Calculated properties

Q: What does r2SCAN give for triclinic ZrTiV$_{2}$O$_{8}$ (P1, triclinic)?
A: The theoretical energy band gap is 0.21 eV.

Q: What does AM05 give for tetragonal Cs$_{2}$PbCl$_{4}$Br$_{2}$ (I4/mmm, tetragonal)?
A: The theoretical energy band gap is 1.13 eV.

Task: estimate the GFN1-xTB (tight binding) result for hexagonal WSSe (P$\bar{6}$m2, hexagonal) (sheared by +3.6% between the [1$\bar{1}$00] and [0001] axes) (remark: doubtful: it relaxed to a cell whose proportions differ from the given one's by over 8%).
Answer: theoretical energy band gap 1.25 eV
In experiments on WSSe (P3m1), the optical gap is 1.89 eV (film, 1 layer, 4 K, reflectance contrast and photoluminescence).

Q: What does SCAN+rVV10 give for tetragonal TiSiC$_{2}$ (P$\bar{4}$m2, tetragonal) (ε_[100] = +1.6%, uniaxial)?
A: The theoretical energy band gap is 0.88 eV.

Task: estimate the r2SCAN result for orthorhombic FeNi$_{4}$ (Immm, orthorhombic) ((100) plane strained biaxially by -1.5%).
Answer: theoretical energy band gap 0.00 eV

Q: What does evGW0@r2SCAN give for monoclinic AlInGaBAs$_{4}$ (Pm, monoclinic)?
A: The theoretical energy band gap is 0.97 eV.

Task: estimate the LDA result for tetragonal FeGe$_{2}$ (P4$_{2}$/mnm, tetragonal).
Answer: theoretical energy band gap 0.00 eV
Experiment gives FeGe2 (I4/mcm) a band gap of 0 eV (metallic, no gap).

Task: estimate the HSE06 result for monoclinic LaCuSnS$_{3}$ (P2$_{1}$/m, monoclinic) ((001) plane strained biaxially by -2%).
Answer: theoretical energy band gap 1.91 eV

Q: What does r2SCAN+rVV10 give for trigonal HfZrNbTe$_{6}$ (P3m1, trigonal) ((0001) plane strained biaxially by -1.6%)?
A: The theoretical energy band gap is 0.00 eV.

Q: What does HSE06+D3(BJ) give for orthorhombic GaAlTe$_{2}$Se (Cmc2$_{1}$, orthorhombic)?
A: The theoretical energy band gap is 1.23 eV.

Task: estimate the DD-r2SCANH result for rhombohedral ordered AlAs$_{0.4}$P$_{0.6}$ (R3m, rhombohedral) ((0001) plane strained biaxially by -1.5%).
Answer: theoretical energy band gap 2.10 eV

Task: estimate the HSE06 result for hexagonal CeLiGe (P6$_{3}$/mmc, hexagonal).
Answer: theoretical energy band gap 0.00 eV